Simulation summary

Task: estimate the DFT (PBEsol) result for NbZn<sub>2</sub>Ga (P4/mmm, no. 123) (uniaxial strain ∥ [100]: -2.25%, transverse dimensions constant).
Answer: calculated band gap 0.00 eV

Q: What does r2SCAN meta-GGA give for ZrV<sub>5</sub>W<sub>2</sub> (I4/mmm, no. 139)?
A: The phonon-limited resistivity at 300 K is 30.1 μΩ cm.

Task: estimate the r2SCAN+D3(BJ) result for HfSSe (P3m1, no. 156) ((0001) in-plane biaxial strain of -1%).
Answer: volume 23.4 Å³/atom

Q: What does DFT (PBEsol) give for La<sub>2</sub>S<sub>2</sub>Te (P-3m1, no. 164)?
A: The calculated smallest direct gap is 2.061 eV.

Q: What does SevenNet-0 (machine-learned potential) give for Sr<sub>2</sub>BiCl<sub>2</sub> (I4/mmm, no. 139)?
A: The shear modulus (Hill average) is 9.92 GPa, the Young's modulus (Hill average) is 27.00 GPa, the elastic constant C11 is 41.14 GPa, the elastic constant C12 is 33.01 GPa, the elastic constant C13 is 19.93 GPa and the elastic constant C33 is 65.08 GPa.

Task: estimate the EAM (force field) result for NiPtCu8 (P4/m) (+0.8% biaxial strain in the (001) plane).
Answer: volume 11.7 Å³/atom

Q: What does DFT (PBEsol) give for Ti3Ag (Pm-3n)?
A: The volume is 16.3 Å³/atom.
In experiments on Ti3Ag (P4/mmm), the volume is 17.31 Å³/atom (diffraction).

Q: What does HSE06 hybrid DFT give for MoWS<sub>6</sub> (C2/m, no. 12)?
A: The density of states within about 0.4 eV of the Fermi level is 0.451 states/eV per atom, the shear modulus (Hill average) is 56.80 GPa, the Young's modulus (Hill average) is 140.1 GPa, the highest zone-centre vibration of the computed cell is 487.2 cm⁻¹, the Poisson's ratio (Hill average) is 0.233 and the longitudinal speed of sound in a polycrystal is 5.622 km/s.

Q: What does PET-MAD-S 1.6 (machine-learned potential) give for monoclinic Pt<sub>3</sub>Si?
A: The volume is 15.0 Å³/atom.

Task: estimate the DFT (PBEsol) result for BaNiO3 (barium nickelate) (P63mc).
Answer: lowest optical phonon at the zone centre (negative if imaginary) 40.88 cm⁻¹

Task: estimate the PET-OMAD-S (machine-learned potential) result for CaMgTi<sub>2</sub>O<sub>6</sub> (R3, no. 146).
Answer: volume 11.0 Å³/atom

Q: What does DFT-LDA give for Zr<sub>3</sub>HfCu<sub>2</sub> (P4/mmm, no. 123)?
A: The energy of formation is -0.10 eV/atom.